At the LDA level, HfZnSi (space group I4/mmm, tetragonal) shows an elastic shear modulus of 75 GPa and a Young's modulus E of 192 GPa.

According to PBEsol, a (110) slab of HfZn (space group Pm$\bar{3}$m, cubic) has a surface energy per unit area of 2.00 J/m^2.

At the r²SCAN level, LiMgFeCr$_2$VO$_8$ (space group P$\bar{1}$, triclinic) shows a formation energy of -2.39 eV per atom.

According to r²SCAN, InTaF$_6$ (space group P2/c, monoclinic) has a bulk modulus K of 13 GPa.

According to r²SCAN0, Mg$_{16}$ThSi$_7$O$_{32}$ (space group I$\bar{4}$2m, tetragonal) has a ρ of 4.09 g/cm3.

At the r²SCAN level, a neutral O vacancy defect in Ba$_2$CaMoO$_6$ (space group I4/m, tetragonal) (oxygen chemical potential at its upper limit) shows a defect formation energy of 4.39 eV.

At the PBEsol level, Th3Te (space group Pbcm) shows a bulk modulus K of 64 GPa.

At the band alignment (HSE06, as a correction to r²SCAN+rVV10) level, a (100) slab of Hf$_2$TiSnO$_8$ (space group P2, monoclinic) (against: Si) (remark: about 0.3 eV less on a face of like energy) shows an electron barrier height Φ$_e$ from silicon calculated with the HSE06 hybrid functional of 0.40 eV and a minimum band offset relative to silicon (HSE06) of 0.40 eV.

According to r²SCAN, a (101) slab of TlPO$_3$ (space group P2$_1$/c, monoclinic) has a surface energy per unit area of 0.24 J/m^2.

At the r²SCAN level, LaMoN3 (space group R-3c) shows a V/N of 12.6 A^3/atom.

At the r²SCAN+rVV10 level, beta-GeSe2 (space group P21/c) shows a V/N of 29.4 A^3/atom.

According to r²SCAN+U, CaV2O4 (space group P21/c) has a surface oxygen vacancy formation energy of 4.90 eV.

According to r²SCAN+rVV10, Li$_3$MgBeAl$_7$Sb$_4$Te$_8$ (space group P1, triclinic) has a ρ of 4.16 g/cm3, a decomposition energy ΔE$_d$ (compound minus competing phases) of 25 meV/atom and an E$_{coh}$ of 3.42 eV per atom.

At the r²SCAN level, V4Os (space group P42/m) shows an elastic shear modulus of 89 GPa and a Young's modulus E of 237 GPa.

According to r²SCAN, Sc$_{16}$Ni$_3$Pd$_5$ (space group R3m, rhombohedral) has a V/N of 19.4 A^3/atom.

According to r²SCAN+rVV10, CuNbSe$_2$ (space group P6$_3$mc, hexagonal) has a V/N of 18.6 A^3/atom.

According to r²SCAN+D4, Sb$_4$Te (space group P$\bar{3}$m1, trigonal) has a V/N of 32.3 A^3/atom.

According to r²SCAN+rVV10, Rb$_4$Sc$_{19}$In$_{10}$ (space group P$\bar{3}$m1, trigonal) has a ρ of 3.85 g/cm3, a decomposition energy ΔE$_d$ (compound minus competing phases) of 54 meV/atom, an E$_{coh}$ of 3.71 eV per atom and a DOS at the Fermi level of 0.85 per eV per atom.

Experimentally, GdBiO3 (fluorite-type cubic, Fm-3m) has a band gap of 2.25 eV (powder, UV-Vis diffuse reflectance). According to HSE06, GdBiO$_3$ (space group Ama2, orthorhombic) has a calculated electronic band gap of 2.15 eV.

According to PET-MAD, anharmonic (SCPH), on a structure that the potential relaxed and DFT didn't, Li$_2$PbGeS$_4$ (space group I$\bar{4}$2m, tetragonal) (temperature: 300) has a lowest static phonon frequency in the supercell at 300 K (SCPH, machine-learned potential) of 22 cm^-1, a static ω of the softest cell-doubling phonon (T = 300 K, SCPH, ML potential) of 24 cm^-1, a static SCPH frequency of the lowest zone-center optical mode (when polar) at 300 K using an MLIP of 35 cm^-1, an anharmonicity score σ^A with quantum zero-point fluctuations at 300 K from SCPH using an MLIP of 0.28, a SCPH phonon free energy at 300 K using a machine learning interatomic potential of -11.0 meV/atom and a temperature above which the structure is dynamically stable by SCPH with a machine-learning interatomic potential of 0.0 K.

According to r²SCAN, Tl$_3$Hf$_7$TaSb$_4$S$_{24}$ (space group P312, trigonal) has an elastic shear modulus of 15 GPa and a Young's modulus E of 37 GPa.

According to r²SCAN+rVV10, the (001) surface of ottemannite Sn2S3 (space group Pnma) has a surface energy per unit area of 0.22 J/m^2.

At the r²SCAN level, Fe$_2$CoAu (space group P4/nmm, tetragonal) shows an elastic shear modulus of 40 GPa and a Young's modulus E of 110 GPa.

According to r²SCAN, a (11$\bar{2}$) slab of orthorhombic GdNiO$_3$ has an electron work function of 5.87 eV.